First-principles data

crystal, space group, case, functional, result, experiment
AgAlCd₂Te₄, #121, at p = 6 GPa, r2SCAN, a 6.253 angstrom; lattice parameter c 12.11 angstrom; mass density 6.104 g cm⁻³; mean nearest-neighbor separation 2.619 angstrom; minimum distance from Te to its nearest neighbors 2.557 angstrom; first-shell Te bond distance (max.) 2.733 angstrom, -
MgZn2In2O6, R3m, -, r2SCAN, a 3.416 angstrom; lattice parameter c 41.55 angstrom; mass density 5.705 g cm⁻³; mean nearest-neighbor separation 1.999 angstrom; minimum distance from O to its nearest neighbors 1.928 angstrom; first-shell O bond distance (max.) 2.215 angstrom, -
BrS₄Sb₂Sc, #12, -, r2SCAN, a 12.75 angstrom; b lattice parameter 3.756 angstrom; lattice parameter c 9.463 angstrom; mass density 4.158 g cm⁻³; mean nearest-neighbor separation 2.655 angstrom; β (conventional cell) 118.9 degrees, -
CsCl-type MnRh, -, -, r2SCAN, a 3.022 angstrom; mass density 9.493 g cm⁻³; mean nearest-neighbor separation 2.618 angstrom, "a = 3.051 Å (β (CsCl type), quenched from 900/550 °C)"
CuRh₂W, #47, -, r2SCAN, a 2.760 angstrom; b lattice parameter 3.611 angstrom; lattice parameter c 5.499 angstrom; mass density 13.73 g cm⁻³; mean nearest-neighbor separation 2.646 angstrom, -
GaAl2P2As, P3m1, at 1 GPa, r2SCAN, a 3.899 angstrom; lattice parameter c 9.544 angstrom; mass density 3.443 g cm⁻³; mean nearest-neighbor separation 2.371 angstrom; minimum distance from P to its nearest neighbors 2.358 angstrom; first-shell P bond distance (max.) 2.377 angstrom, -
β-PbO2, P42/mnm, -, PBEsol, a 4.999 angstrom; lattice parameter c 3.413 angstrom; mass density 9.314 g cm⁻³; mean nearest-neighbor separation 2.175 angstrom; minimum distance from O to its nearest neighbors 2.175 angstrom; first-shell O bond distance (max.) 2.182 angstrom, "a = 4.946, c = 3.379 Å (rutile), density = 9640 kg/m³, or 9.64 g/cm³ (298 K)"
TiPtAl5, P4/mmm, -, r2SCAN, a 4.157 angstrom; lattice parameter c 6.603 angstrom; mass density 5.498 g cm⁻³; mean nearest-neighbor separation 2.601 angstrom, -
Bi₄CdSn₂Zn, #82, at p = 4.5 GPa, r2SCAN, a 6.415 angstrom; lattice parameter c 12.89 angstrom; mass density 7.833 g cm⁻³; mean nearest-neighbor separation 2.713 angstrom; mean Bi-site bond distance (CN = 4) 2.785 angstrom, -
F₆RbTa, #225, uniaxial [111] strain of +3%, r2SCAN, a 9.444 angstrom; mass density 3.003 g cm⁻³; mean nearest-neighbor separation 2.021 angstrom; minimum distance from F to its nearest neighbors 1.907 angstrom; first-shell F bond distance (max.) 1.907 angstrom; mean strain normal to the load axis -1.435 %, -
Ag₂AsBiO₆, #5, uniaxial [100] strain of -1.2%, r2SCAN, a 5.314 angstrom; b lattice parameter 9.208 angstrom; lattice parameter c 6.151 angstrom; mass density 7.213 g cm⁻³; mean nearest-neighbor separation 1.971 angstrom; minimum distance from Bi to its nearest neighbors 2.109 angstrom, -
LaNiGe3, Fmm2, -, PBEsol, a 6.173 angstrom; b lattice parameter 6.175 angstrom; lattice parameter c 9.611 angstrom; mass density 7.532 g cm⁻³; mean nearest-neighbor separation 2.514 angstrom; average distance d_avg from La to the 17 nearest atoms 3.281 angstrom, -
FLiO₃S, #12, "(001) biaxial strain, ε = +1.5%", r2SCAN+D3(BJ), a 8.568 angstrom; b lattice parameter 7.587 angstrom; lattice parameter c 4.653 angstrom; mass density 2.330 g cm⁻³; mean nearest-neighbor separation 1.541 angstrom; minimum distance from F to its nearest neighbors 1.572 angstrom, "FLiO3S (C2/m): a = 8.54, b = 7.62, c = 4.98 Å (crystal structure determination, on the paper's own axes)"
BaGeIr, #129, "(001) biaxial strain, ε = -1.5%", PBEsol, a 4.118 angstrom; lattice parameter c 9.671 angstrom; mass density 8.145 g cm⁻³; mean nearest-neighbor separation 2.730 angstrom; minimum distance from Ge to its nearest neighbors 2.457 angstrom; first-shell Ge bond distance (max.) 2.457 angstrom, -
HfSnO4, P21/c, -, r2SCAN, a 5.784 angstrom; b lattice parameter 4.797 angstrom; lattice parameter c 5.770 angstrom; mass density 8.093 g cm⁻³; mean nearest-neighbor separation 2.064 angstrom; β (conventional cell) 112.2 degrees, -
CdMg₂Te₄Zn, #6, "(001) biaxial strain, ε = +2.4%", r2SCAN, a 7.598 angstrom; b lattice parameter 4.619 angstrom; lattice parameter c 7.675 angstrom; mass density 4.542 g cm⁻³; mean nearest-neighbor separation 2.754 angstrom; minimum distance from Cd to its nearest neighbors 2.838 angstrom, -